Simulation summary

crystal; symmetry; method; bulk modulus B0 [GPa]; experiment
LiCuBe6Al; R3m; r²SCAN; 109; -
TiMoRuTe; P4/nmm; r²SCAN; 200; -
Rb₅Cu₅O₈(O₂)₂; #12; r2SCAN+U; 19; -
MgIn3ON3; Pmc21; r2SCAN+rVV10; 133; -
magnesium tungsten carbide MgWC₂; #166; r²SCAN; 217; -
ZnGa3Al2As6; P-4m2; r²SCAN; 71; -
Ti₄SiN₃; #194; r²SCAN; 232; -
rhodium iridium tungsten oxide RhIrWO₆; #150; r2SCAN+U; 228; -
YMg₂SbO₆; #12; r²SCAN; 120; -
MgSiN2; Pmc21; r²SCAN; 186; MgSiN2 (Pna21): bulk modulus 184 GPa (powder)
B2 ScCu; -; r2SCAN+rVV10; 99; -
zirconium tantalum boride Zr₂TaB₆; #191; r²SCAN; 266; -
Ca3LaTa4C2N6; R-3m; r²SCAN; 209; -
zinc cobalt aluminum oxide ZnCoAlO₄; #74; r²SCAN; 220; -
Ca₄Sb₂S; #122; r2SCAN+rVV10; 41; -
Zn3Si4H4Br6; P-3m1; r2SCAN+rVV10; 24; -